Computed values

We ran r²SCAN+rVV10 on OsY2 (space group I4/mmm) and found that its volume is 25.1 Å³ per atom.
We ran r²SCAN+rVV10 on CdPb2O2I2 (space group C2/m) and found that its volume is 25.4 Å³ per atom.
We ran r²SCAN+rVV10 on Sr3NiZn2 (space group Pnma) and found that its volume is 28.9 Å³ per atom.
When GaCdON (space group Pca2_1) is calculated with r²SCAN+rVV10, the volume is 13.3 Å³ per atom.
We ran DFT (r2SCAN) on In2Hf4N3 (space group P-3m1) and found that its volume is 15.3 Å³ per atom.
When samarium(III) bromide (SmBr3) (space group Cmcm) is calculated with r²SCAN+rVV10, the volume is 29.1 Å³ per atom.
We ran DFT (r2SCAN) on InY3O6 (space group R-3) and found that its volume is 14.5 Å³ per atom.
When SnCu2Tl2Te4 (space group Fmm2) is calculated with hybrid DFT (HSE06), the volume is 29.4 Å³ per atom.
When V4NbTa3O20 (space group Pm) is calculated with DFT (r2SCAN), the volume is 16.4 Å³ per atom.
When zinc monoarsenide (ZnAs) (space group Pbca) is calculated with r²SCAN+rVV10, the volume is 19.1 Å³ per atom. Experimentally, ZnAs (Pbca) has a volume of 19.46 Å³/atom (100 K, diffraction).
We ran DFT (r2SCAN) on Sr3ZnNb2O9 (space group P-3m1) and found that its volume is 12.9 Å³ per atom.
We ran DFT (r2SCAN) on Rh2HfMg (space group P4/mmm) and found that its volume is 16.0 Å³ per atom.
We ran DFT (r2SCAN) on MgNi2Si2 (space group I4/mmm) and found that its volume is 13.8 Å³ per atom.
When TiSmGe (space group P4/nmm) is calculated with DFT (r2SCAN), the volume is 22.0 Å³ per atom. Experimentally, TiSmGe (P4/nmm) has a volume of 21.45 Å³/atom (diffraction).
We ran r²SCAN+rVV10 on GdK3I6 (space group P2_1/c) and found that its volume is 42.7 Å³ per atom.
When Ti2ScN (space group Cmmm) is calculated with DFT (r2SCAN), the volume is 15.1 Å³ per atom.
We ran hybrid DFT (HSE06) on bixbyite-type vanadium sesquioxide and found that its volume is 10.3 Å³ per atom. Measurements on V2O3 (R-3c) find a volume of 9.86 Å³/atom (diffraction).
We ran DFT (r2SCAN) on LiCa4Ga (space group F-43m) and found that its volume is 34.0 Å³ per atom.
We ran r²SCAN+rVV10 on Ti3GaN4 (space group Pm-3m) and found that its volume is 9.5 Å³ per atom.
When ZrNb2Tc (space group Immm) is calculated with DFT (r2SCAN), the volume is 17.9 Å³ per atom.
When Ga31RuSb24As8 (space group Cm) is calculated with r²SCAN+rVV10, the volume is 26.8 Å³ per atom.
When CrFeMgO4 (space group P4_122) is calculated with r²SCANh, the volume is 10.2 Å³ per atom.
When SnIn5Sb3Te (space group P1) is calculated with hybrid DFT (HSE06), the volume is 35.6 Å³ per atom.
We ran DFT (r2SCAN) on lithium gadolinium molybdate (LiGdMo2O8) (space group P2/c) and found that its volume is 12.3 Å³ per atom.
When Ir2Zr3Ho (space group Pmc2_1) is calculated with DFT (r2SCAN), the volume is 21.2 Å³ per atom.
When ZrAg2TeO6 (space group R-3) is calculated with DFT (r2SCAN), the volume is 12.3 Å³ per atom.
We ran r²SCAN+rVV10 on BaTe2 (space group I4/mcm) and found that its volume is 38.8 Å³ per atom.
We ran DFT (r2SCAN) on HgAg2Se2 (space group P2_1/c) and found that its volume is 23.0 Å³ per atom.
We ran hybrid DFT (HSE06) on Hf2MgO5 (space group Cmcm) and found that its volume is 13.3 Å³ per atom.
We ran r²SCAN+rVV10 on LaRh3Cu2 (space group P6/mmm) and found that its volume is 16.3 Å³ per atom.
When La10Cu2Sn3Bi3 (space group P-62m) is calculated with r²SCAN+rVV10, the volume is 30.9 Å³ per atom.
We ran DFT (r2SCAN) on Heusler MnCo2Ge and found that its volume is 11.5 Å³ per atom.